{"formula": "rhombohedral Na₄Sc₃MoO₈", "sg": "R3̄m, #166", "xc": "r²SCAN+U", "valence-band separation Ev1 − Ev2 within the VBM spin channel [eV]": 0.13}
{"formula": "monoclinic K₃GdBr₆", "sg": "C2, #5", "xc": "r²SCAN+rVV10", "normalized first moment of the occupied Br 4p projected density of states about the VBM [eV]": -0.78}
{"formula": "hexagonal K₂CaSi₂O₅(CO₃)", "sg": "P6₃22, #182", "xc": "DFT-r2SCAN", "ΔEf [eV atom⁻¹]": -2.67}
{"formula": "Mn2CoZnN", "sg": "P4/mmm", "xc": "DFT-r2SCAN", "orbital-resolved DOS at EF for Mn 3d (eV⁻¹ per Mn atom)": 0.34, "orbital-resolved DOS at EF for Co 3d (eV⁻¹ per Co atom)": 0.59, "orbital-resolved DOS at EF for Zn 3d (eV⁻¹ per Zn atom)": 0.011, "orbital-resolved DOS at EF for N 2p (eV⁻¹ per N atom)": 0.12}
{"formula": "rhombohedral SiAs", "sg": "R3̄m, #166", "xc": "DFT-HSE06", "calculated direct band gap [eV]": 2.15, "calculated energy gap including spin-orbit interaction [eV]": 1.06, "measured": "SiAs (C2/m): band gap = 1.45 eV (powder, diffuse reflectance)"}
{"formula": "monoclinic C₆H₅ClN₂O", "sg": "P2₁/c, #14", "xc": "r²SCAN+rVV10", "energy separation ΔE to the next valence band [eV]": 0.00}
{"formula": "monoclinic La₃RhGa₃", "sg": "C2/m, #12", "xc": "DFT-r2SCAN", "plasma energy [eV]": 2.23, "root mean square (RMS) electron velocity on the Fermi surface [×10⁵ m/s]": 2.60, "λ × ρ0 [×10⁻¹⁶ Ω m²]": 27.6, "minimum plasma frequency [eV]": 2.01, "maximum plasma energy ħω_p [eV]": 2.53, "ρλ along the most favorable axis [×10⁻¹⁶ Ω m²]": 22.6}
{"formula": "rhombohedral Sc₂IrZn₁₆", "sg": "R3m, #160", "xc": "DFT-r2SCAN", "worst-axis resistivity scaling figure of merit ρ0 × λ [×10⁻¹⁶ Ω m²]": 22.5}
{"formula": "orthorhombic ScAlTe₃", "sg": "Ama2, #40", "xc": "r²SCAN+rVV10", "a-axis hole mass mh,a [m_0]": 0.16, "mh* (∥ c) [m_0]": 0.77, "mh* along b [m_0]": 2.6}
{"formula": "Tl3PrS3", "sg": "P21/m", "xc": "r²SCAN+rVV10", "mean atomic volume [A^3/atom]": 30.3}
{"formula": "Pa3Ru2RhGa3", "sg": "P-62m", "xc": "DFT-r2SCAN", "zz component of the Ru electric-field-gradient tensor in its principal axis system [×10²¹ V/m²]": 16.2, "Ru quadrupolar asymmetry parameter ηQ": 0.00, "unsigned quadrupole coupling constant (QCC) of Ru [MHz]": 180, "frequency of the uppermost Ru NQR line [MHz]": 54.1, "zz component of the Rh electric-field-gradient tensor in its principal axis system [×10²¹ V/m²]": -0.69, "Rh quadrupolar asymmetry parameter ηQ": 0.00}
{"formula": "monoclinic Pb₂InBr₅", "sg": "P2₁/c, #14", "xc": "r²SCAN+rVV10", "energy separation ΔE to the next valence band [eV]": 0.03}
{"formula": "Pt3Sb2S2", "sg": "I213", "xc": "DFT-r2SCAN", "unscreened Drude plasma energy [eV]": 2.99, "position of the lowest plasmon resonance [eV]": 19.62, "negative of the ratio of the real to the imaginary part of the permittivity at 633 nm": 0.14, "solar absorptance αs (opaque) [%]": 44, "visible transmittance T_vis at a film thickness of 10 nm [%]": 31, "average interband contribution to Im(ε) in the 800–2500 nm range": 44}
{"formula": "tetragonal FeRhAl₂", "sg": "P4/mmm, #123", "xc": "DFT-r2SCAN", "CIELAB lightness": 75, "colour parameter a*": 3, "colour coordinate b*": 4, "CIELAB chroma C*": 5}
{"formula": "trigonal NaMgScF₆", "sg": "P3̄1c, #163", "xc": "DFT-r2SCAN", "ΔEf [eV atom⁻¹]": -3.82}
{"formula": "Ba2Ru7O18", "sg": "P-1", "xc": "DFT-r2SCAN", "stiffness coefficient c44 [GPa]": 88.1, "stiffness coefficient c55 [GPa]": 65.0, "stiffness coefficient c66 [GPa]": 73.8, "stiffness coefficient c14 [GPa]": 9.5, "stiffness coefficient c15 [GPa]": -22.0, "stiffness coefficient c16 [GPa]": -1.8}